Calculated properties

When spinel Sc2MgTe4 is calculated with r²SCAN+rVV10, the formation energy is -1.32 eV/atom.

In the lab, Na4SiO4 (P-1) shows a formation enthalpy of -2100 kJ/mol, or -2.42 eV/atom (298 K, Kubaschewski's thermochemical tables). When tetrasodium orthosilicate (Na4SiO4) in P-1 is calculated with DFT (r2SCAN), the formation energy is -2.28 eV/atom.

We ran r²SCAN+rVV10 on HgAg2GeTe2S2 in C2 and found that its formation energy is -0.17 eV/atom.

When MgInF5 in C2/c is calculated with DFT (r2SCAN), the formation energy is -3.23 eV/atom.

We ran DFT (r2SCAN) on BiY3O6 in R-3 and found that its formation energy is -3.15 eV/atom.

We ran r²SCAN+U on MoNdBa2O6 in P-1 and found that its formation energy is -2.99 eV/atom.

Experiment gives BiOBr (P4/nmm) a formation enthalpy of -297 kJ/mol. We ran r²SCAN+rVV10 on PbFCl-type bismuthyl bromide and found that its formation energy is -1.29 eV/atom.

We ran DFT (r2SCAN) on Mg2CaP2 in P-3m1 and found that its formation energy is -1.15 eV/atom.

When Zn3Te2Se in Cc is calculated with r²SCAN+rVV10, the formation energy is -0.62 eV/atom.

When PbFCl-type barium fluoride bromide is calculated with r²SCAN+rVV10, the formation energy is -3.48 eV/atom.

When PZT 60/40 (Pb5Zr3Ti2O15) in Cmm2 is calculated with DFT (r2SCAN), the formation energy is -2.63 eV/atom.

We ran r²SCAN+rVV10 on Rh2AgF12 in P-1 and found that its formation energy is -1.53 eV/atom.